NbWTe3S, atomically thin sheet by WC => calculated band gap 0.00 eV
SnSSe (space group P3m1, trigonal) by HSEsol => calculated band gap 1.20 eV [expt.: SnSSe (alloy, P-3m1): band gap = 1.59 eV (nanostructure, diffuse reflectance)]
RhSi (rhodium silicide), (010) surface slab, around 9 angstroms thick, outermost rhodium swapped out for nickel by DFT (LDA) => calculated band gap 0.00 eV
Sc2AlIn3N6 (space group P2/m, monoclinic) by TPSS => calculated band gap 0.98 eV